Simulation summary

orthorhombic SnMgAsP [I212121] | a fit to the RPA's screening (on r2SCAN's bands) | screening wavenumber 1.15 Å⁻¹
(01-12) cubic Al4NiZnO8 surface [F-43m] | r2SCAN+U | anion-site hydrogen adsorption energy ΔE_ads -0.81 eV
Ir7Pt [Fm-3m], (331) surface | r²SCAN | surface formation energy 2.73 J/m2
trigonal MnHfSb2 [P-3m1] | GGA-PBEsol | E_form -0.23 eV/atom
tetragonal AgCu [P4/nmm], interstitial H | r²SCAN | binding energy for single-H insertion -0.44 eV | relaxation volume of one H interstitial 3.5 Å³ | change in the cell's net magnetic moment due to a single hydrogen interstitial 0.00 μB
MgGa2GeN4 [Pmn21], (110) surface | r2SCAN+rVV10 (remark: about 0.6 eV more on a face of like energy) | semilocal ionization energy 5.52 eV | semi-local DFT electron affinity (EA) 2.73 eV
monoclinic W23AgN48 [C2] | r²SCAN | mean atomic volume 20.3 Å³/atom
orthorhombic Zn2BaO3 [Cmc21] | G₀W₀@r2SCAN | theoretical QP gap at the G0W0 level 3.93 eV
Sr12Al14O33 [I-4], Co on Al's site | the study of a defect (r2SCAN, along one configuration coordinate) | defect electron-phonon coupling strength (Huang-Rhys S) 32.9
monoclinic Zr6Si2O15 [Cm] | r²SCAN | total magnetic moment per atom 0.00 μ_B/atom
tetragonal InNi2Sc2 [P4/mbm], compare: mixture | PBEsol against the same mixture relaxed again | PBEsol decomposition energy ΔE_decomp (compound minus competing-phase mixture) 12 meV per atom
monoclinic Mo11RuHf6O48 [Cm] | r2SCAN+rVV10 | shear modulus G 22 GPa | Young's modulus E 56 GPa
CdZn3O4 [P3m1] | r²SCAN | theoretical lowest direct bandgap 0.59 eV; vs observed: CdZn3O4 (alloy, P63mc): band gap 2.46 eV (film, near-band-edge luminescence)
monoclinic Ti5CaO11 [P21/c] | r²SCAN | theoretical bandgap energy 3.20 eV
(112) tetragonal Pb2Fe surface [I4/mcm] | r²SCAN | E_vac − EF 3.87 eV
cubic YRb3F6 [Fm-3m] | r2SCAN+rVV10 | density 3.56 g/cc | energy relative to competing phases 84 meV per atom | atomisation energy per atom 4.75 eV/atom